First-principles data

r2SCAN run on tetragonal Bi2TmO4Br [No. 123] finished: atomic volume = 17.1 Å3/atom [measured: volume 16.95 Å³/atom (diffraction)]
r2SCAN shifted to the HSE06 gap run on triclinic PbWO6Se [No. 2] finished: refractive index (589 nm, 31° from c) = 2.16, refractive index at 589 nm in a direction 41° from the a axis = 2.20, index of refraction at 6° to the b-axis for a wavelength of 589 nm = 2.24